Simulation summary

[WC] rhombohedral KIrSe2 (#166): computed Eg = 0.83 eV
[hybrid DFT (HSE06)] ilmenite-type ZnGeO3 (R-3), on the lattice of ZnTiO3: computed Eg = 3.95 eV
[DFT-PBEsol] Na2Ag2Cl3Br (P4/mmm): computed Eg = 0.83 eV
[DFT-PBEsol] rhombohedral Bi2S3 (bismuth sulfide) (#167): computed Eg = 0.95 eV; vs observed: Bi2S3 (phase not stated): band gap = 1.3 eV (direct, approximate)
[hybrid DFT (HSE06)] Sr2Li3Al4Si (P-4m2): computed Eg = 0.00 eV
[HSE06+D3(BJ)] 1T-HfS2 (P-3m1), +2% uniaxial strain along [1-100]: computed Eg = 1.83 eV; vs observed: unstrained HfS2 (1T octahedral layered, P-3m1): band gap = 1.96 eV
[DFT (LDA)] Zn4S3Se (Pmn21): computed Eg = 1.76 eV
[hybrid DFT (HSE06)] zircon-type hafnium silicate, biaxially strained by +2% in the (100) plane, cell otherwise fixed: computed Eg = 6.93 eV; vs observed: unstrained HfSiO4 (amorphous): band gap = 6.0 eV
[DFT (r2SCAN)] tetragonal YCoAl5 (#123), uniaxial [100] strain of +3%, laterally clamped: computed Eg = 0.00 eV
[optB88-vdW] tetragonal Ti2Co (#139), at a pressure of 8 GPa: computed Eg = 0.00 eV; vs observed: Ti2Co (Fd-3m) at ambient pressure: band gap = 0 eV (a metal, no gap)
[hybrid DFT (HSE06)] monoclinic SnSi6C (#6), biaxially strained by -2.25% in the (100) plane, cell otherwise fixed: computed Eg = 0.00 eV
[hybrid DFT (HSE06)] tetragonal Pt2IrCu3 (#123): computed Eg = 0.00 eV